Task: estimate the LDA result for tetragonal SnMgCuAgTe4 [I-4] (-1% axial strain in the [001] direction) (remark: doubtful: the gap is so narrow that the bands may be crossed or inverted).
Answer: calculated energy band gap 0.03 eV

Task: estimate the GGA-PBEsol result for orthorhombic ordered Cd0.5Mg0.5S0.25Te0.75 [Amm2].
Answer: calculated energy band gap 1.01 eV

Task: estimate the r2SCAN+SOC result for rhombohedral ordered In0.6Ga0.4As0.4P0.6 [R3m].
Answer: calculated energy band gap 0.29 eV

Q: What does SCAN+rVV10 give for cubic Ni4RhTa [F-43m] (+1.5% isotropic strain within the (001) plane)?
A: The calculated energy band gap is 0.00 eV.

Task: estimate the r2SCAN-L result for orthorhombic ordered WIn0.5Ga0.5O4 [Imm2] (at 1.5 gigapascals).
Answer: calculated energy band gap 0.00 eV

Q: What does LDA give for rhombohedral Nb2B [R-3m] (constrained to the Zr2B lattice)?
A: The calculated energy band gap is 0.00 eV.

Q: What does GGA-PBEsol give for KNbO3 [Amm2] (+1.2% biaxial strain in the (001) plane)?
A: The calculated energy band gap is 1.94 eV.

Task: estimate the SCAN+rVV10 result for LiTiNO [Pmmn] (remark: doubtful: the cell isn't fully relaxed).
Answer: calculated energy band gap 1.39 eV

Q: What does HSE06 give for tetragonal ZnRbP [P4/nmm]?
A: The calculated energy band gap is 0.83 eV.

Task: estimate the r2SCANh+SOC result for LaVO4 [I41/a] (at 1.5 GPa).
Answer: calculated energy band gap 4.39 eV
Experimentally, LaVO4 (monoclinic monazite, P21/c) at ambient pressure has a band gap of 3.4 eV (powder, 300 K, diffuse reflectance).

Q: What does HSE06 give for MgAg2GeO4 [I-4]?
A: The calculated energy band gap is 1.98 eV.

Task: estimate the LDA result for monoclinic Se2S [C2] (+2.4% (010) biaxial strain, out-of-plane dimension fixed).
Answer: calculated energy band gap 0.92 eV

Task: estimate the TPSS result for orthorhombic ordered Mg0.5Cd0.5S0.5Se0.5 [Pmm2] (+1.6% (010) biaxial strain, out-of-plane dimension fixed).
Answer: calculated energy band gap 1.79 eV

Q: What does GGA-PBEsol give for Cu2GeSe3 [Cmc21] (remark: doubtful: the gap is so narrow that the bands may be crossed or inverted)?
A: The calculated energy band gap is 0.04 eV.
When Cu2GeSe3 (Imm2) is measured, the band gap is 0.8 eV (thermal gap).

Task: estimate the LDA (VWN) result for trigonal Ag3KSe2 [P-3m1].
Answer: calculated energy band gap 1.39 eV
Experiment gives Ag3KSe2 (C2/m) an optical gap of 1.0 eV (roughly, an indirect gap, at an unstated temperature, by UV–vis spectroscopy).

Task: estimate the r2SCAN+D3(BJ)-ATM result for Hf2Zr2S5Te3 [Pm].
Answer: calculated energy band gap 0.00 eV

Q: What does HSE06 give for tetragonal RuSrP [P4/nmm] (-1.6% isotropic strain within the (001) plane)?
A: The calculated energy band gap is 0.00 eV.

Task: estimate the r²SCAN result for AuCuZn [P3m1].
Answer: calculated energy band gap 0.00 eV

Q: What does LDA give for tetragonal ZrS [P4/nmm] (+2% isotropic strain within the (001) plane)?
A: The calculated energy band gap is 0.00 eV.
In the lab, unstrained ZrS (NaCl type, Fm-3m) shows a band gap of 0 eV (a metal, no gap).

Task: estimate the HISS+SOC result for rhombohedral SnSbSe3 [R-3] (remark: doubtful: so small a gap may close between the k-points).
Answer: calculated energy band gap 0.10 eV

Task: estimate the HSE06 result for trigonal ordered Sr0.5Ca0.5AuSn [P-3m1].
Answer: calculated energy band gap 0.00 eV

Task: estimate the HSE06 result for hexagonal GaNi2Si [P63/mmc] (constrained to the Ni2GaAl lattice).
Answer: calculated energy band gap 0.00 eV

Q: What does optB86b-vdW give for NaLiTe [P42/mmc]?
A: The calculated energy band gap is 2.48 eV.

Q: What does HSEsol give for cubic RuWTa2 [F-43m]?
A: The calculated energy band gap is 0.00 eV.